DFT results

| Formula | Space group | System | Functional | Remark | Result | expt. |
|---|---|---|---|---|---|---|
| Sr2Hg4CdIn | No. 166 | +1.6% uniaxial strain parallel to [1-100] | vdW-DF-cx | - | DOS within ~0.2 eV of E_F 0.401 states/eV per atom; E(ε) − E(0) 0.831 meV/atom; uniaxial normal stress (compression negative) 0.552 GPa | - |
| VNbO4 | No. 65 | - | DFT (LDA) | - | DOS within ~0.2 eV of E_F 0.606 states/eV per atom; spin polarization near the Fermi level 78.56 %; maximum local spin moment 1.166 Bohr magnetons | - |
| PbGe | No. 186 | - | rev-vdW-DF2 | - | DOS within ~0.2 eV of E_F 0.178 states/eV per atom; average v_F 4.095 10⁵ m/s | - |
| PtSTe | No. 8 | - | DFT-PBEsol | - | DOS within ~0.2 eV of E_F 0.512 states/eV per atom | - |
| PtPdSi2 | No. 31 | +2.4% uniaxial strain parallel to [100] | DFT-PBEsol | - | DOS within ~0.2 eV of E_F 0.226 states/eV per atom; E(ε) − E(0) 3.111 meV/atom; uniaxial normal stress (compression negative) 2.763 GPa | - |
| TiTa3 | No. 166 | - | DFT-PBEsol | - | DOS within ~0.2 eV of E_F 1.563 states/eV per atom; average v_F 4.000 10⁵ m/s; directionally averaged bare plasma frequency 7.044 eV; intraband plasma energy for polarisation parallel to the basal plane 6.993 eV; Drude plasma energy ħω_p along the c axis 7.145 eV; ρ_0λ averaged over transport directions 4.884 10⁻¹⁶ Ω m² | - |
| LiIrGa2 | Fm-3m | +3% biaxial strain in the (001) plane | vdW-DF-C09 | - | DOS within ~0.2 eV of E_F 0.403 states/eV per atom; average v_F 7.801 10⁵ m/s | - |
| GeSi3C6 | No. 8 | biaxially strained by +2% in the (001) plane | AM05 | - | DOS within ~0.2 eV of E_F 0.154 states/eV per atom | - |
| Ru5Ni3Ag2 | No. 65 | fixed Ru5Pt3Ag2 cell | RPBE | - | DOS within ~0.2 eV of E_F 1.598 states/eV per atom | - |
| Sn2SSeTe2 | No. 156 | - | LAK | - | DOS within ~0.2 eV of E_F 0.489 states/eV per atom | - |
| L12-ordered CoNi3 | - | - | DFT-r2SCAN | - | DOS within ~0.2 eV of E_F 1.448 states/eV per atom; average v_F 2.396 10⁵ m/s; spin polarization near the Fermi level -82.86 %; isotropic shear modulus μ (Hill approximation) 71.86 GPa; Young's modulus E in the Hill approximation 194.9 GPa; c11 280.3 GPa | - |
| NiPS3 | C2/m | +3% uniaxial strain along [100] | DFT-PBE | not the ground state | DOS within ~0.2 eV of E_F 0.270 states/eV per atom; spin polarization near the Fermi level -4.78 %; maximum local spin moment 1.216 Bohr magnetons | unstrained NiPS3 (monoclinic layered honeycomb, C2/m): ordered moment = 1.05 μB (for Ni, quoted from earlier experiment) |